First-principles data

compound	case	theory	r²SCAN+U Boltzmann transport lattice thermal conductivity κ_lat along [001] at room temperature [W/(m K)]	experiment
anatase TiO2	temperature: 300	r2SCAN+U	7.11	TiO2 (I41/amd): thermal conductivity 4.3 W/(m K) (film, 345 nm, along c, 295 K, time-domain thermoreflectance)